Calculated properties

K2Sb2SSe3 in P1 / HSE06 / volume per atom 33.4 Å^3/atom
intermetallic YTi2Rh3 in P4/mmm / GGA-PBEsol / volume per atom 16.1 Å^3/atom
Mg2SSe in P-4m2, +1% biaxial strain parallel to (100) / r²SCAN / volume per atom 24.6 Å^3/atom
copper zinc hafnium selenide (Cu2ZnHfSe4) in I-4 / GGA-PBEsol / volume per atom 22.4 Å^3/atom
PtRh in P4/mmm / HSE06 / volume per atom 14.3 Å^3/atom
Cd3HgSSe3 in Pm / HISS / volume per atom 27.7 Å^3/atom
copper niobium oxide (CuNbO3) in C2/m, +1% biaxial strain parallel to (001) / r2SCAN+rVV10+SOC / volume per atom 13.5 Å^3/atom; vs measured: unstrained CuNbO3 (C2/m): volume 13.54 Å³/atom (diffraction)
GaAl3As2PSb in Pm, +1% biaxial strain parallel to (001) / GGA-PBEsol / volume per atom 24.0 Å^3/atom
GeSi2 in I-4m2, -1% biaxial strain parallel to (001) / SCAN / volume per atom 20.6 Å^3/atom
intermetallic VMo5Ni2 in P-4m2 / PET-OMat-S (machine-learned potential) / volume per atom 14.2 Å^3/atom
Cs2Li4PSb in Pmm2 / MACE-MPA-0 (machine-learned potential) / volume per atom 29.1 Å^3/atom
lanthanum indium sulfide (La3InS6) in R3 / GGA-PBEsol / volume per atom 26.7 Å^3/atom; vs measured: La3InS6 (P21212): volume 24.05 Å³/atom (diffraction)
Hf2ZrAu3Ag3Zn3 in Imm2 / r²SCAN / volume per atom 17.4 Å^3/atom
In2Al4P3Sb3 in P3m1, -2% biaxial strain parallel to (11-20) / BEEF-vdW / volume per atom 26.7 Å^3/atom
copper oxide (CuO) in P4_2/mmc / BEEF-vdW / volume per atom 11.5 Å^3/atom; vs measured: CuO (C2/c): volume 10.13 Å³/atom (diffraction)
Na2O in P42/mnm / r2SCAN+rVV10 / volume per atom 16.2 Å^3/atom; vs measured: Na2O (Fm-3m): volume 14.25 Å³/atom (diffraction)
intermetallic Zr2AuAg in Pmmm / OFR2 / volume per atom 19.1 Å^3/atom
magnesium lithium indium sulfide (Mg2LiInS4) in I-42m / MACE-MPA-0 (machine-learned potential) / volume per atom 23.2 Å^3/atom
TiFe2In in Fm-3m / r²SCAN (remark: doubtful) / volume per atom 15.2 Å^3/atom
Pd3Rh in Pm-3m / MACE-MPA-0 (machine-learned potential) / volume per atom 15.1 Å^3/atom
intermetallic Hf3ZrRh2 in P4/mmm / PET-MAD-S 1.6 (machine-learned potential) / volume per atom 19.1 Å^3/atom
tantalum nickel silicide (TaNi2Si2) in Fmmm / HSEsol / volume per atom 12.3 Å^3/atom
HfHgSe2 in R-3m / optB88-vdW / volume per atom 30.4 Å^3/atom
Ta3Mo4 in R3m / r²SCAN / volume per atom 16.5 Å^3/atom
ZnTe in P6422, -1.2% biaxial strain in the (11-20) plane / WC / volume per atom 24.6 Å^3/atom; vs measured: unstrained ZnTe (F-43m): volume 28.08 Å³/atom (diffraction)
AgGeTaO5 in C2/c / GGA-PBEsol / volume per atom 13.1 Å^3/atom
NiAs-type BaO, +1.2% uniaxial deformation along [1-100] / SCAN / volume per atom 20.5 Å^3/atom
intermetallic Ti3Ni2Zn3 in P-62m / optPBE-vdW / volume per atom 14.7 Å^3/atom
intermetallic TaRhAgCu in F-43m / OFR2 / volume per atom 14.9 Å^3/atom
rubidium silver chloride (RbAg2Cl3) in Immm / r²SCAN / volume per atom 26.7 Å^3/atom
GeAs2 in Pa-3 / MS-PBEl / volume per atom 20.9 Å^3/atom
intermetallic PdAu7 in Fm-3m / GGA-PBEsol / volume per atom 16.7 Å^3/atom